First-principles data

According to DFT-PBEsol, HfTi₂CN₂ (I4/mmm, tetragonal) has a length of lattice vector a of 3.103 Å, a cell parameter along the c axis of 12.91 Å, a mass density of 8.392 g/cc, a nearest-neighbor distance averaged over all atoms of 2.105 Å and a shortest interatomic distance of 2.063 Å.

According to DFT-PBEsol, a (001)-oriented film of Al₂Co (about 8 Å thick) (remark: doubtful) has a length of lattice vector a of 3.011 Å, a nearest-neighbor distance averaged over all atoms of 2.478 Å and a vertical distance between the top and bottom atoms of 6.717 Å.

According to DFT-PBE, a neutral vacant O site (Va_O) (next to 1 Mo) in MoWO₆ (P4mm, tetragonal) (32-atom cell, from the pure elements) (remark: doubtful: it includes the strain energy of another functional's geometry) has a defect formation energy of 2.6 eV.

According to PBE+D3(BJ), neutral Si on the Sn site (Si_Sn) (4-fold site) in Sn₂GeSiO₈ (I4̄, tetragonal) (24-atom cell, from the pure elements) (remark: doubtful: it includes the strain energy of another functional's geometry) has a defect formation energy of -0.9 eV.

At the PW91 level, an As dopant on a S site (As_S) in Zn₂SSe (Pmn2₁, orthorhombic) (25% As) shows a calculated widest gap in the density of states around E_F of 1.075 eV and a calculated ε(lowest unoccupied) − ε(highest occupied) of 0.000 eV.

According to DFT-PBEsol, the (100) surface of TiMoGe2Si2 (C2) (8.4 Å film) has a work function of 4.4 eV.

At the PET-OMat-S (machine-learned potential) level, SiSn (Cm, monoclinic) shows a volume per atom of 28 Å³/atom.

At the MACE-MPA-0 (machine-learned potential) level, SnTiPb₂O₆ (Fm3̄m, cubic) shows a volume per atom of 13 Å³/atom.

According to DFT-r2SCAN, a neutral interstitial H atom (Hᵢ) in Al₂CTe (R3m, rhombohedral) (28-atom cell, from the pure elements) (remark: doubtful: it includes the strain energy of another functional's geometry) has a defect formation energy of 0.1 eV.

According to DFT-PBE, the NbHfO₄(001) surface (I4₁/a, tetragonal) (10.4 Å film) has a nearest-neighbor distance averaged over all atoms of 1.993 Å, a height difference between the highest and lowest nuclei in the film of 10.04 Å and a shortest interatomic distance of 1.927 Å.

At the DFT-PBEsol level, GaCuSSe (Cc, monoclinic) shows a directional harmonic mean hole mass ⟨1/m_h*⟩⁻¹ of 0.225 m₀, a polycrystalline shear modulus in the Voigt-Reuss-Hill approximation of 34.00 GPa, a Young's modulus E in the Hill approximation of 89.11 GPa, a VRH Poisson's ratio of 0.310 and a longitudinal wave velocity of the polycrystalline aggregate of 4.917 km/s.

According to HSE06@PBE, the beta-AlGaO₃(100) surface (17.5 Å film) has a calculated E_g^dir of 4.993 eV. In the lab, AlGaO3 (alloy, R-3c) shows a band gap of 6.45 eV (film, XPS energy-loss onset).

At the DFT-PBE level, PbSnSTe (R3m) shows a volume per atom of 30 Å³/atom.

At the DFT (LDA) level, a sheet of NbW3Te6S2 shows a work function of 5.1 eV.

At the r²SCAN+D3(BJ) level, a 2D sheet of 3R-WS₂ (3 layers) shows a nearest-neighbor distance averaged over all atoms of 2.405 Å, a vertical distance between the top and bottom atoms of 15.54 Å and an average spacing between neighboring layers of 6.209 Å.

At the PBE+D3 level, the thortveitite-type Cd₂As₂O₇(110) surface (11.1 Å film) shows an EA of 5.4 eV.

According to DFT (LDA), a (111) slab of diamond (C) (14.4 Å film, hydrogen-capped) has a calculated E_g^dir of 2.755 eV. Measurements on bulk C (diamond, Fd-3m) find a smallest direct gap of 7.3 eV.

According to DFT-PBE, the (100) surface of Nb4CN2 (I4/mmm) (6.6 Å film) has a near-Fermi-level density of states (DOS, window half-width ≈ 0.2 eV) of 0.573 states/eV per atom.

According to DFT-r2SCAN, a neutral vacant H site (Va_H) in FeSr₂H₆ (Fm3̄m, cubic) (36-atom cell) has a total spin moment per cell of 1.001 Bohr magnetons and a maximum spin magnetic moment on a single atom of 0.544 Bohr magnetons.

At the LAK level, a sheet of ZnAl2P2I2 (remark: doubtful) shows a valence band maximum below the vacuum level of 5.2 eV.

At the DFT (LDA) level, the (010) surface of HfWO4 (Cmmm) (3.5 Å film) shows a work function of 5.0 eV.

At the DFT-PBE level, an In dopant on an Al site (In_Al) in AlRu₂Mo (Fm3̄m, cubic) (1 in 8) shows a substitution energy E_sub of 1.9 eV.

According to MACE-MPA-0 (machine-learned potential), RuCuBaAs₂ (I4̄m2, tetragonal) has a min. optical phonon freq. at Γ (imag. as negative) of 66.74 cm-1.

At the DFT-HSE06 level, a Co dopant on a Cr site (Co_Cr) in a sheet of Cr₂F₃Cl₃ (25% Co) (remark: doubtful) shows a valence band maximum below the vacuum level of 8.1 eV.